| crystal | space group | case | method | result | measured |
|---|---|---|---|---|---|
| Rb2PdF2Br2 | Pmm2 | - | DFT-PBEsol | shear modulus (Hill average) 7.79 GPa; Young's modulus (Hill average) 19.93 GPa; Poisson's ratio (Hill average) 0.278; longitudinal speed of sound in a polycrystal 2.469 km/s; transverse speed of sound in a polycrystal 1.368 km/s | - |
| Ba2SrMg | F-43m | - | DFT-PBEsol | shear modulus (Hill average) 8.23 GPa; Young's modulus (Hill average) 20.09 GPa; elastic constant C11 16.74 GPa; elastic constant C12 9.66 GPa; elastic constant C44 14.30 GPa; Drude plasma energy (mean over directions) 2.183 eV | - |
| HfTaN | Pmn21 | - | MACE-MPA-0 (machine-learned potential) | shear modulus (Hill average) 90.22 GPa; Young's modulus (Hill average) 236.3 GPa; Poisson's ratio (Hill average) 0.310; longitudinal speed of sound in a polycrystal 4.779 km/s; transverse speed of sound in a polycrystal 2.509 km/s; elastic Debye temperature 343.2 K | - |
| LaSc3O6 | R3 | - | SevenNet-0 (machine-learned potential) | shear modulus (Hill average) 61.85 GPa; Young's modulus (Hill average) 162.1 GPa; elastic constant C11 256.2 GPa; elastic constant C12 125.8 GPa; elastic constant C13 90.91 GPa; elastic constant C33 183.5 GPa | - |
| Na2SnZrTe4 | P2/m | - | PET-OMAD-S (machine-learned potential) | shear modulus (Hill average) 16.96 GPa; Young's modulus (Hill average) 42.52 GPa; Poisson's ratio (Hill average) 0.254; longitudinal speed of sound in a polycrystal 3.099 km/s; transverse speed of sound in a polycrystal 1.779 km/s; elastic Debye temperature 190.0 K | - |
| Zn2Ni3As | R-3m | - | MACE-MPA-0 (machine-learned potential) | shear modulus (Hill average) 48.86 GPa; Young's modulus (Hill average) 129.6 GPa; elastic constant C11 169.3 GPa; elastic constant C12 78.55 GPa; elastic constant C13 93.88 GPa; elastic constant C33 285.2 GPa | - |
| HfTaNbC3 | Imm2 | - | SevenNet-0 (machine-learned potential) | shear modulus (Hill average) 135.9 GPa; Young's modulus (Hill average) 353.5 GPa; Poisson's ratio (Hill average) 0.300; longitudinal speed of sound in a polycrystal 6.412 km/s; transverse speed of sound in a polycrystal 3.426 km/s; elastic Debye temperature 502.3 K | - |
| CdNbCu4 | F-43m | - | PET-OMat-S (machine-learned potential) | shear modulus (Hill average) 46.92 GPa; Young's modulus (Hill average) 125.4 GPa; elastic constant C11 168.6 GPa; elastic constant C12 106.6 GPa; elastic constant C44 61.95 GPa; Poisson's ratio (Hill average) 0.336 | - |
| Pb6SeSTe4 | C2/m | - | GFN1-xTB (tight binding) | shear modulus (Hill average) 48.96 GPa; Young's modulus (Hill average) 126.1 GPa; highest zone-centre vibration of the computed cell 237.9 cm⁻¹; Poisson's ratio (Hill average) 0.288; longitudinal speed of sound in a polycrystal 4.227 km/s; transverse speed of sound in a polycrystal 2.307 km/s | - |
| ordered Hf0.75Zr0.25N | P4/mmm | - | MACE-MPA-0 (machine-learned potential) | shear modulus (Hill average) 126.7 GPa; Young's modulus (Hill average) 329.2 GPa; elastic constant C11 432.9 GPa; elastic constant C12 225.0 GPa; elastic constant C13 160.3 GPa; elastic constant C33 505.8 GPa | - |
| CaTa2O6 | P4/mmm | - | DFT-PBEsol | shear modulus (Hill average) 96.02 GPa; Young's modulus (Hill average) 250.3 GPa; elastic constant C11 449.7 GPa; elastic constant C12 58.07 GPa; elastic constant C13 106.9 GPa | - |
| BaMgAg2Al2 | P-3m1 | - | PET-MAD-S 1.6 (machine-learned potential) | shear modulus (Hill average) 25.70 GPa; Young's modulus (Hill average) 65.81 GPa; elastic constant C11 103.8 GPa; elastic constant C12 37.62 GPa; elastic constant C13 22.95 GPa; elastic constant C33 81.51 GPa | - |
| In4Al2PAs5 | P3m1 | - | PET-MAD-S 1.6 (machine-learned potential) | shear modulus (Hill average) 30.47 GPa; Young's modulus (Hill average) 78.61 GPa; elastic constant C11 105.2 GPa; elastic constant C12 46.45 GPa; elastic constant C13 32.46 GPa; elastic constant C33 129.2 GPa | - |
| Hf2TiV6Mn3 | Immm | - | PET-OMat-S (machine-learned potential) | shear modulus (Hill average) 61.32 GPa; Young's modulus (Hill average) 164.1 GPa; highest zone-centre vibration of the computed cell 291.9 cm⁻¹; energy of mixing from TiV2Mn and HfV2Mn in the Immm structure 3.585 meV/atom; Poisson's ratio (Hill average) 0.338; longitudinal speed of sound in a polycrystal 5.439 km/s | - |
| SrAg2S2 | I4/mmm | - | SevenNet-0 (machine-learned potential) | shear modulus (Hill average) 9.67 GPa; Young's modulus (Hill average) 27.44 GPa; elastic constant C11 96.81 GPa; elastic constant C12 41.57 GPa; elastic constant C13 36.04 GPa; elastic constant C33 89.93 GPa | - |
| ordered Mg0.25Cd0.25Zn0.5O | R3m | - | MACE-MPA-0 (machine-learned potential) | shear modulus (Hill average) 31.02 GPa; Young's modulus (Hill average) 85.00 GPa; elastic constant C11 154.1 GPa; elastic constant C12 85.05 GPa; elastic constant C13 81.42 GPa; elastic constant C33 179.6 GPa | - |
| AuInGa2 | P4/mmm | - | PET-OMat-S (machine-learned potential) | shear modulus (Hill average) 5.13 GPa; Young's modulus (Hill average) 14.82 GPa; elastic constant C11 51.07 GPa; elastic constant C12 47.43 GPa; elastic constant C13 31.60 GPa; elastic constant C33 73.10 GPa | - |
| ordered Al0.5Ga0.5Sb0.75P0.25 | Cmm2 | - | optB88-vdW | shear modulus (Hill average) 32.20 GPa; Young's modulus (Hill average) 80.07 GPa; highest zone-centre vibration of the computed cell 357.1 cm⁻¹; energy of mixing from Ga4Sb3P and Al4Sb3P in the P-43m structure 2.372 meV/atom; Poisson's ratio (Hill average) 0.243; Vickers hardness (empirical estimate) 4.863 GPa | - |
| MoNi2Si2 | P4/mbm | - | PET-OMat-S (machine-learned potential) | shear modulus (Hill average) 101.9 GPa; Young's modulus (Hill average) 262.2 GPa; elastic constant C11 381.4 GPa; elastic constant C12 123.6 GPa; elastic constant C13 117.0 GPa; elastic constant C33 368.2 GPa | - |
| CoPtAl2 | Pmc21 | - | PET-OMat-S (machine-learned potential) | shear modulus (Hill average) 52.81 GPa; Young's modulus (Hill average) 141.7 GPa; Poisson's ratio (Hill average) 0.341; longitudinal speed of sound in a polycrystal 4.894 km/s; transverse speed of sound in a polycrystal 2.403 km/s; elastic Debye temperature 333.5 K | - |
| Ba2In2O5 | P4/mmm | - | DFT-PBEsol | shear modulus (Hill average) 28.73 GPa; Young's modulus (Hill average) 78.97 GPa; elastic constant C11 160.1 GPa; elastic constant C12 151.4 GPa; elastic constant C13 59.08 GPa | - |
| PbSn3Te2Se2 | Cmmm | - | DFT (LDA) | shear modulus (Hill average) 32.86 GPa; Young's modulus (Hill average) 81.82 GPa; highest zone-centre vibration of the computed cell 137.7 cm⁻¹; Poisson's ratio (Hill average) 0.245; longitudinal speed of sound in a polycrystal 3.704 km/s; transverse speed of sound in a polycrystal 2.153 km/s | - |
| NaAlHfO4 | I-4 | - | DFT-PBEsol | shear modulus (Hill average) 21.06 GPa; Young's modulus (Hill average) 53.62 GPa; elastic constant C11 67.93 GPa; elastic constant C12 25.38 GPa; elastic constant C13 28.15 GPa | - |
| tetragonal HfO2 | - | at 7.5 GPa | DFT-r2SCAN | shear modulus (Hill average) 96.90 GPa; Young's modulus (Hill average) 256.8 GPa; elastic constant C11 457.2 GPa; elastic constant C12 280.6 GPa; elastic constant C13 94.29 GPa | HfO2 (P21/c) at ambient pressure: shear modulus 109.2 GPa (powder, sonic resonance at room temperature); HfO2 (phase not stated) at ambient pressure: Young's modulus 220 GPa |